Calculated properties

With r2SCAN+D3(BJ), we obtain for a nanosheet of Hf2Te6Ti in R-3, no. 148 (layer count 1) a formation energy per atom of -0.8 eV per atom.
Calculations on an I_Te center in H2Sr2Te in I4/mmm, no. 139 (on 1 of 9 sublattice sites) with DFT-HSE06 yield a calculated width of the largest electronic gap close to EF of 2.279 eV and a calculated E_LUMO − E_HOMO of 0.000 eV.
With SevenNet-0 (machine-learned potential), we obtain for ilmenite-type LiNbO3 in R-3, no. 148 a single-crystal elastic constant C44 of 19.11 GPa, a Poisson's ratio (Voigt–Reuss–Hill average) of 0.320, a longitudinal wave speed cL in a polycrystal of 5.283 km/s, a transverse sound velocity vt of the polycrystalline aggregate of 2.721 km/s and an elastic Debye temperature θD of 399.7 K. Experimentally, LiNbO3 (R3c) has a Poisson's ratio of 0.25, a longitudinal speed of sound of 6570 m/s, or 6.57 km/s, a transverse speed of sound of 3600 m/s, or 3.6 km/s (single crystal, quasi-shear wave, about 5 deg from Z axis in Y-Z plane) and a Debye temperature of 560 K (calorimetric, approximate; same value from elastic constants).
Calculations on Fe9Hf2Sc in R-3m, no. 166 with DFT-r2SCAN yield an a-axis length of 4.955 Å and a lattice parameter c of 23.83 Å.
Calculations on Pt4Rh4V (110) in I4/mmm, no. 139 (17.3 Å thin film) with DFT-PBEsol yield an electronic DOS in a window of about ±0.2 eV centered on the Fermi energy of 0.946 states/eV per atom.
With DFT-PBEsol, we obtain for InNi2Zr2 in Cmmm, no. 65 a bulk modulus B0 of 124 GPa.
With MACE-MPA-0 (machine-learned potential), we obtain for CHfSbZr in P-3m1, no. 164 a volume per atom of 18 Å³ per atom.
With DFT-PBEsol, we obtain for Ag3AuS2 in Ibam, no. 72 (remark: doubtful: it relaxed to a cell whose proportions differ from the given one's by over 8%) a volume per atom of 18 Å³ per atom. In experiments on Ag3AuS2 (P4132), the volume is 19.13 Å³/atom (diffraction).
With rMS-RPBEl, we obtain for the (100) surface of Cd2SSe in Pmmn (5.8 Å film) an E_vac − EF of 4.8 eV.
With HSE12s, we obtain for a nanosheet of NbS8Zr3 in R-3m, no. 166 (2 layers thick) an electronic DOS in a window of about ±0.2 eV centered on the Fermi energy of 0.379 states/eV per atom.
Calculations on a Mn_i× center in MnN3Ra in Cmcm, no. 63 (30-atom host supercell) with DFT-PBEsol yield an electronic DOS in a window of about ±0.4 eV centered on the Fermi energy of 0.425 states/eV per atom, a spin polarisation of the electronic states near the Fermi level of -11.82 %, a net spin magnetic moment per cell of 2.28 μB and a highest spin moment of any atom of 1.549 μB.
Calculations on CsCl-type AgSc (110) (12.0 Å thin film) with DFT (LDA) yield an E_vac − EF of 3.3 eV.
Calculations on a Pd_Sn center in Cu3Sn in P63/mmc, no. 194 (on 1 of 6 sublattice sites) with DFT-r2SCAN yield an a-axis length of 5.433 Å, a lattice parameter c of 4.297 Å, an average bond length at the dopant site (12 nearest neighbors) of 2.668 Å and a relative change in mean atomic volume of -2.183 %.
With revTPSS, we obtain for BaBiLi (11-20) in P63/mmc, no. 194 (5.0 Å thin film) an ionization potential (IP) of 2.8 eV.
Calculations on GaIn4Se2Te3 (010) in R3m, no. 160 (6.3 Å thin film) with DFT (LDA) (remark: doubtful: it includes the strain energy of another functional's geometry) yield a surface energy σ of 0.4 J/m2.
With HSE06+D3(BJ), we obtain for Hf5S2Se6Te2 in P3m1, no. 156 (remark: doubtful: the average over energy may be far from the value at the Fermi level itself, and can even change the other way) an electronic DOS in a window of about ±0.4 eV centered on the Fermi energy of 0.128 states/eV per atom.
With DFT-r2SCAN, we obtain for the (100) surface of TiNb7 in I4/mmm (11.5 Å film) a calculated energy band gap of 0.0 eV. Measurements on bulk Nb0.875Ti0.125 (alloy, Im-3m) find a band gap of 0 eV (a metal, no gap).
Calculations on a neutral Sc vacancy in Sc3Cu4Sn2 in P31m (27-atom cell) with HSEsol yield an electronic DOS in a window of about ±0.4 eV centered on the Fermi energy of 0.450 states/eV per atom.
Calculations on a sheet of MnGeSe4 in P2/m (1 layer) with DFT-HSE06 yield a magnetic moment of 0.5 μ_B/atom.
With optB88-vdW, we obtain for Hf4C3O in Cmmm an electronic DOS in a window of about ±0.4 eV centered on the Fermi energy of 0.227 states/eV per atom.
With DFT-HSE06, we obtain for F6Mn2Sr (10-11) in P-31m, no. 162 (10.5 Å thin film) a calculated energy band gap of 4.5 eV.
Calculations on a Bi_Ge center in Ge2NiPtTi2 in P-4m2, no. 115 (on 1 of 8 sublattice sites) with DFT-r2SCAN yield an a-axis length of 4.107 Å, a lattice parameter c of 5.920 Å, an average bond length at the dopant site (10 nearest neighbors) of 2.843 Å and a relative change in mean atomic volume of 2.786 %.
Calculations on Sb substituting for P (next to 1 Al and 3 Ga) in Ga3AlP4 in I212121 (1 in 16) with DD-PBE0 yield a calculated width of the largest electronic gap close to EF of 1.937 eV and a calculated E_LUMO − E_HOMO of 1.937 eV.
With DFT-r2SCAN, we obtain for Ge2NbSi2W in C2/m, no. 12 a volume per atom of 15 Å³ per atom.
Calculations on the (010) surface of Pb2Cd2S3Te in Cm (4.1 Å film) with GAM (remark: doubtful: the cells may differ in a second way, such as a distortion that only some of them made, so their differences needn't come from the stated change) yield a calculated energy band gap of 2.4 eV.
Calculations on a Pt_Au center in Au2MnPd9 in P4/mmm, no. 123 (on 1 of 8 sublattice sites) with DFT-PBEsol yield a substitution energy E_sub of 0.2 eV.
With rVV10, we obtain for a Mo_In center (6-fold site) in In3Se4 in R-3m, no. 166 (on 1 of 12 sublattice sites) (remark: doubtful) a net spin magnetic moment per cell of 2.528 μB.
With DFT-PBEsol, we obtain for a Vac_Al× center (site 1 of 5) in AlN in R3m, no. 160 (70-site supercell, μ_N at the N-rich limit) an E_f of 6.7 eV.
With rev-vdW-DF2, we obtain for an I_i× center in AsIRa2 in R-3m, no. 166 (pure-element reservoirs, 28-atom supercell) (remark: doubtful: it includes the strain energy of another functional's geometry) an E_f of -0.6 eV.
Calculations on CoNiW2 in C2/m, no. 12 with DFT-HSE06 (remark: doubtful: it includes the strain energy of another functional's geometry) yield a formation energy per atom of 0.6 eV per atom.
With DFT-PBEsol, we obtain for a neutral Co-on-Ni antisite (site 3 of 3) in Fe3Co4Ni5 in P-4m2 (48-atom cell, from the pure elements) an E_f of 0.2 eV.
With DFT-HSE06, we obtain for a Ga_Al center (3-fold site) in Al5Ba3 in P63/mmc, no. 194 (on 1 of 20 sublattice sites) a substitution energy E_sub of -0.4 eV.